Mg2AsCl in P3m1, +1.2% biaxial strain in the (0001) plane
functional: HSE06@PBE
calculated band gap: 2.08 eV

WVSeTe₃ in P3m1
functional: vdW-DF-cx
density of states within about 0.2 eV of the Fermi level: 0.292 states/eV per atom
spin polarisation near the Fermi level: -46.29 %
largest spin moment on one atom: 0.971 μB

CaSi2 in I4/mmm
functional: DFT-PBE
density of states within about 0.2 eV of the Fermi level: 0.345 states/eV per atom
mean Fermi velocity: 9.800 10⁵ m/s

Hf3N2O3 in Cmcm
functional: vdW-DF-cx
hole mass (harmonic mean over directions): 0.913 m_e

Sr₂BiNbO₆ in Amm2
functional: DFT-PBEsol
remark: doubtful
mean electron mass: 2.83 m_e

YInGa₂O₆ in Cm, uniaxially strained by +2.4% along [100]
functional: HSE06@PBE
calculated smallest direct gap: 3.444 eV

monoclinic hafnium(IV) oxide in P2₁/c, -4.5% (010) biaxial strain
functional: DFT-HSE06
calculated smallest direct gap: 5.905 eV
measured: unstrained HfO2 (monoclinic, P21/c): smallest direct gap 5.61 eV (powder, 300 K, diffuse reflectance)

niobium(IV) selenide, two-dimensional (2D) nanosheet, in-plane εxx = εyy = -2.4%
functional: SevenNet-0 (machine-learned potential)
lowest optical phonon at the zone centre (negative if imaginary): 106.7 cm⁻¹

TaWS₃Se in P3m1, +1% (0001) biaxial strain
functional: DFT (LDA)
calculated band gap: 0.00 eV

delafossite silver chromium dioxide in R-3m
functional: DFT-PBEsol
volume: 11.7 Å³/atom
measured: volume 11.90 Å³/atom (diffraction)

Sc₅GaN₆ in C2/m
functional: DFT-PBEsol
lowest optical phonon at the zone centre (negative if imaginary): 103.0 cm⁻¹

ordered W₀.₇₅Mo₀.₂₅O₃ in Pmm2, +0.75% (100) biaxial strain
functional: DFT-PBEsol
remark: doubtful
mean electron mass: 0.23 m_e

PbSiGe₂ in Pmm2, uniaxially strained by +3% along [100]
functional: PET-OMAD-S (machine-learned potential)
volume: 26.4 Å³/atom

wurtzite cadmium monoxide in P6₃mc, +3% (11-20) biaxial strain, out-of-plane dimension fixed
functional: PET-OMat-S (machine-learned potential)
energy relative to the unstrained cell: 17.32 meV/atom
mean in-plane stress, positive in tension: 5.144 GPa

Cs2AgInI6 in Fm-3m
functional: DFT-PBE
volume: 43.5 Å³/atom

ordered Hf₀.₅Ti₀.₅Se₂ in P-4m2
functional: DFT-PBE
energy of formation: -0.87 eV/atom